Ti₄In₂C (001) (I4₁/amd, No. 141), t_film = 12.7 Å
functional: DFT-HSE06
calculated Eg: 0.0 eV

Sc₄PS₄ (110) (I4/m, No. 87), t_film = 11.5 Å
functional: DFT-r2SCAN
calculated Eg: 0.0 eV

Mg2Rh (I4/mmm), (110) surface, 4.5 Å film
functional: DFT-PBEsol
calculated Eg: 0.0 eV

MgC₂ (110) (P4₂/mnm, No. 136), t_film = 11.1 Å
functional: HISS
calculated Eg: 4.4 eV

BaPd₂Sb₂, (100) surface slab, slab thickness of about 7 Å
functional: DFT-HSE06
calculated Eg: 0.0 eV

Cu₂SiSe₃ (Cmc2₁, No. 36)
functional: DFT-HSE06
calculated Eg: 1.8 eV

FePd2Ni5 (I4/mmm)
functional: DFT-HSE06
calculated Eg: 0.0 eV

Nb₄SnSe₈ (001) (F4̄3m, No. 216), t_film = 10.5 Å
functional: DFT-HSE06
calculated Eg: 0.6 eV

Mg3S2Se (Immm), (010) surface, 13.2 Å film
functional: DFT-r2SCAN
calculated Eg: 2.7 eV

Ba₄Cu₈TeSe₇ (Pm, No. 6)
functional: M05
calculated Eg: 2.5 eV

BaCu2Se2 (Pnma)
functional: DFT-HSE06
calculated Eg: 1.7 eV
measured: band gap = 1.63 eV (diffuse reflectance)

Sn₄SbAs₂ (101) (I4̄2m, No. 121), t_film = 5.2 Å
functional: HSE12s
calculated Eg: 0.0 eV

Pb₂CdSnTe₄ (R3m, No. 160)
functional: HISS
calculated Eg: 0.6 eV

Au₂AgZn₄ (0001) (R3̄m, No. 166), t_film = 6.9 Å
functional: DFT-r2SCAN
calculated Eg: 0.0 eV

Sr₂CuFeO₃S (100) (P4/nmm, No. 129), t_film = 7.7 Å
functional: DFT-HSE06
remark: doubtful: a reported test of magnetic order or of stability may not show what is said of it
calculated Eg: 1.4 eV

SnLa2PbO6 (R3)
functional: PBEsol0
calculated Eg: 4.6 eV

Ti₂NiAl (100) (I4/mmm, No. 139), t_film = 8.2 Å
functional: HSEsol
calculated Eg: 0.0 eV

FeSi-type CrGe (001), t_film = 4.7 Å
functional: DFT-PBEsol
calculated Eg: 0.0 eV

MgYNi₂Si₂ (112̄0) (P3̄m1, No. 164), t_film = 4.0 Å
functional: DFT-PBEsol
calculated Eg: 0.0 eV

CaFeO₂Cl (100) (C2/m, No. 12), t_film = 18.7 Å
functional: DFT-HSE06
remark: not the ground state
calculated Eg: 2.2 eV

La3In2Ga2 (C2/m), (010) surface, 6.2 Å film
functional: DFT-r2SCAN
calculated Eg: 0.0 eV

LaPdAuGe₂ (100) (P4/nmm, No. 129), t_film = 8.8 Å
functional: HSE12
calculated Eg: 0.0 eV

TiZn2Al5 (P-1)
functional: DFT-r2SCAN
calculated Eg: 0.0 eV

Pd₈Cu (110) (I4/mmm, No. 139), t_film = 11.5 Å
functional: HISS
calculated Eg: 0.0 eV